formula; space group; system; experimental value; method; result
SrRuO3; I4/mcm; +2% uniaxial strain along [110]; unstrained SrRuO3 (Pnma): ordered moment 1.4 μB (for Ru, neutron powder diffraction); LDA; "N(E) within ~0.2 eV of EF 0.717 states/eV per atom; degree of spin polarisation around EF -14.63 %; maximum local spin moment 0.920 Bohr magnetons"
InLaN2; P4/mmm, No. 123; -; -; TPSS; "N(E) within ~0.2 eV of EF 0.304 states/eV per atom; Fermi-surface average of vF 2.841 10⁵ m/s"